Simulation summary

compound & space group & functional & average volume per atom [Å^3/atom] & experiment \\
\hline
LiAlCl4 & Pc & r2SCAN+rVV10 & 24.8 & LiAlCl4 (P21/c): volume = 24.63 Å³/atom (diffraction) \\
BiTe2 & P-3m1 & vdW-DF3-opt2 & 33.9 & - \\
Al2Y4Te & I-42d & DFT (r2SCAN) & 27.2 & - \\
NaBa3SiSb & Pmn21 & r2SCAN+rVV10 & 36.6 & - \\
MoKSbO6 & Ima2 & DFT (r2SCAN) & 15.5 & - \\
MnRb2Cl6 & Fm-3m & r2SCAN+U+rVV10 & 25.8 & volume = 26.45 Å³/atom (diffraction) \\
LuGe2Si & Cmcm & r2SCAN+rVV10 & 18.8 & - \\
BaSrTi2O6 & Fm-3m & DFT (r2SCAN) & 12.3 & - \\
perovskite-type Rh3CeB & - & DFT (r2SCAN) & 14.9 & volume = 14.56 Å³/atom (diffraction) \\
half-Heusler MgLiSb & - & DFT-PBEsol & 24.0 & - \\
CaPbO2 & C2/c & DFT (r2SCAN) & 16.1 & - \\
Sn2Cs2IBr5 & P4/mbm & r2SCAN+rVV10 & 39.1 & - \\
α-tin monotelluride & - & r2SCAN+rVV10 & 31.9 & SnTe (Fm-3m): volume = 31.55 Å³/atom (diffraction) \\
Mn2Fe2N & P4/mmm & DFT-PBE & 10.8 & - \\
AuTlBr4 & C2/c & r2SCAN+rVV10 & 31.0 & - \\
HfScN2 & R-3m & DFT-PBEsol & 11.2 & - \\
O4-lithium cobaltate & - & r2SCAN+U & 8.3 & LiCoO2 (R-3m): volume = 8.04 Å³/atom (298 K, diffraction) \\
AlNaCs2Sb2 & Ibam & r2SCAN+rVV10 & 36.4 & - \\
Cu2PdNiSr4 & Pm & DFT (r2SCAN) & 31.1 & - \\
Ga3Nb5 & I4/mcm & DFT (r2SCAN) & 16.8 & volume = 16.78 Å³/atom (diffraction) \\
MoIn2S2 & R3m & r2SCAN+rVV10 & 21.7 & - \\
LaY & P4/mmm & DFT (r2SCAN) & 35.9 & - \\
Mg2PI & R-3m & DFT (r2SCAN) & 25.7 & - \\
CeNi2Si & R-3m & DFT (r2SCAN) & 16.5 & - \\